Calculated properties

InGa3N3As [P3m1]
functional: RPA@r2SCAN
enthalpy of formation: -0.2 eV/atom

NbRhGe [F-43m], +0.5% uniaxial strain along [110]
functional: PBEsol
remark: doubtful
average electronic part of the relative permittivity: 22.75
long-wavelength refractive index n∞ averaged over polarisation directions: 4.770

ZrTi4HfN6 [P3m1]
functional: optPBE-vdW
electronic density of states near the Fermi level (within about 0.4 eV): 0.413 states/eV per atom

Hf2InC [R-3m]
functional: LDA
enthalpy of formation: -0.8 eV/atom

HfZr2B2 [C2/m]
functional: r2SCAN
lattice parameter a: 5.926 Å
b-axis length: 10.28 Å
cell length c: 3.394 Å
ρ_calc: 7.500 g/cm3
mean nearest-neighbor separation: 2.390 Å
average distance between B and its 6 nearest neighbours: 2.407 Å

NO2 [Im-3], at 2 GPa
functional: HSE06+D3
average volume per atom: 12 A^3/atom
observed: NO2 (Im-3) at ambient pressure: volume = 12.94 Å³/atom (100 K, diffraction)

CsNaTe [P-6m2]
functional: AM05
hole effective mass (harmonic mean over directions): 0.712 mₑ

ordered GaP0.5Sb0.5 [R3m]
functional: PBEsol
average volume per atom: 24 A^3/atom

herzenbergite (SnS), -2% uniaxial strain along [001]
functional: r2SCAN
average volume per atom: 25 A^3/atom
observed: unstrained SnS (Pnma): volume = 24.19 Å³/atom (diffraction)

Zr2PtIrSi2 [Pmn21]
functional: LDA
computed bandgap: 0.0 eV

HfZrTiO6 [P3m1]
functional: r2SCAN+rVV10
hole effective mass (harmonic mean over directions): 3.535 mₑ

Pt3RhCu2Al6 [I4mm], +2% biaxial strain in the (001) plane
functional: N12
average volume per atom: 14 A^3/atom

Mg5ZrPd3Zn3 [Imm2]
functional: r2SCAN
enthalpy of formation: -0.4 eV/atom

VCoGe [P63/mmc], -2.4% biaxial strain in the (0001) plane, other dimensions held
functional: PBEsol
computed bandgap: 0.0 eV

Sc3CoIn2 [P4/mmm], +2.4% biaxial strain in the (110) plane
functional: PET-OMat-S (machine-learned potential)
lowest optical phonon frequency at Γ (imaginary shown as negative): 63.48 cm⁻¹

PdTe2 [P-3m1], -1.5% uniaxial strain along [0001]
functional: HSE06
remark: without LO-TO splitting
highest phonon wavenumber at q = 0 (without LO–TO splitting): 187 cm⁻¹

Sr2IrRhIn4 [Amm2]
functional: PET-OMat-S (machine-learned potential)
lowest optical phonon frequency at Γ (imaginary shown as negative): 64.90 cm⁻¹

SrMg3La2 [P4/mmm]
functional: r2SCAN+SOC
average volume per atom: 33 A^3/atom

MnNi2Zn4 [R-3m]
functional: r2SCAN
electronic density of states near the Fermi level (within about 0.2 eV): 0.447 states/eV per atom
spin polarisation near the Fermi level: -22.29 %
maximum spin magnetic moment on a single atom: 3.876 μB

Hg3SbAs2P3 [Cm]
functional: rVV10
enthalpy of formation: 0.1 eV/atom

BaScSiF [P4/nmm], -0.75% biaxial strain in the (100) plane
functional: HISS
average volume per atom: 25 A^3/atom

NaAlHf2O6 [R3]
functional: HISS+SOC
average volume per atom: 11 A^3/atom

Ir2Ni [Immm]
functional: r2SCAN
lattice parameter a: 2.708 Å
b-axis length: 3.694 Å
cell length c: 7.861 Å
ρ_calc: 18.71 g/cm3
mean nearest-neighbor separation: 2.609 Å

ordered Mg0.8Zn0.2O [I4/m]
functional: PBEsol
lowest optical phonon frequency at Γ (imaginary shown as negative): 195.5 cm⁻¹
average electronic part of the relative permittivity: 3.540
average lattice thermal conductivity at 300 K: 17.48 W m⁻¹ K⁻¹
κph(300 K) perpendicular to the c axis: 17.22 W m⁻¹ K⁻¹
lattice thermal conductivity parallel to c (300 K): 17.98 W m⁻¹ K⁻¹
mean phonon thermal conductivity κph at 300 K, excluding phonon-isotope scattering: 18.03 W m⁻¹ K⁻¹